Computed values

trigonal Zr2CN [P-3m1], neutral vacant C site (Va_C) (site 1 of 2), 36-atom cell, from the pure elements
functional: GGA-PBE
formation energy: 1.33 eV

cubic Rb8Se3S [Pm-3m]
functional: GGA-PBE
mean electronic relative permittivity: 3.302
long-wavelength refractive index (mean over directions): 1.817
birefringence (extraordinary less ordinary index): 0.000

marcasite-type RuAs2 [Pnnm], (100)-oriented surface, 13.6 Å film
functional: r²SCAN+rVV10
remark: doubtful: it includes the strain energy of another functional's geometry
surface energy: 2.46 J/m²

PdCoO2 delafossite, (11-20)-oriented surface, 5.6 Å film
functional: GGA-PBEsol
mean distance to the nearest neighbour: 1.867 Å
distance between the film's outermost nuclei: 4.186 Å
shortest distance between two atoms: 1.821 Å

rhombohedral NaBiF4 [R-3m]
functional: SevenNet-0 (machine-learned potential)
elastic constant C44: 20.95 GPa

C14 ScRu2
functional: GGA-PBE
density of states within about 0.4 eV of the Fermi level: 1.060 states/eV per atom

tetragonal Ca2CrWO8 [I-4m2]
functional: r²SCAN
volume: 14.3 Å³ per atom

Zr2GeSiS2 [P-4m2], neutral Ge vacancy, 24-atom cell, from the pure elements
functional: MS2
remark: doubtful: it includes the strain energy of another functional's geometry
formation energy: 2.05 eV

monoclinic CdZn4S3Se2 [Cm], P substitutional on Se (P_Se) (site 2 of 2), 1 in 6
functional: LDA
lattice constant a: 6.681 Å
lattice constant b: 3.857 Å
lattice constant c: 16.20 Å
mean distance from the doped site to its 4 nearest neighbours: 2.276 Å
change in volume per atom: -1.058 %

zircon-type ZrSiO4, neutral Si on the Zr site (Si_Zr), 36-atom cell
functional: GGA-PBEsol
mean outward shift of the defect site's first shell of neighbours: -0.005 Å
largest shift of a host atom: 0.347 Å

monoclinic Ge4Si [C2/m], (001)-oriented surface, 5.5 Å film, hydrogen-capped
functional: LDA
electron affinity: 3.19 eV

In6P5As [C222], neutral P vacancy (site 2 of 3), 24-atom cell
functional: r²SCAN
mean outward shift of the defect site's first shell of neighbours: -0.217 Å
largest shift of a host atom: 0.394 Å

β-quartz GeO2 [P6222]
functional: HSE06@PBE
calculated band gap: 4.86 eV
measured: GeO2 (rutile, P42/mnm): band gap = 4.68 eV (10 K, optical absorption)

orthorhombic Nb2AsP [Imm2], (010)-oriented surface, 6.9 Å film
functional: r²SCAN
density of states within about 0.2 eV of the Fermi level: 0.518 states/eV per atom

cubic MgAg2La [Fm-3m], (110)-oriented surface, 10.1 Å film
functional: r²SCAN+D4
density of states within about 0.2 eV of the Fermi level: 0.740 states/eV per atom

Heusler TiFe2Sn [Fm-3m], neutral Sn vacancy, 32-atom cell
functional: GGA-PBE
mean outward shift of the defect site's first shell of neighbours: -0.116 Å
largest shift of a host atom: 0.116 Å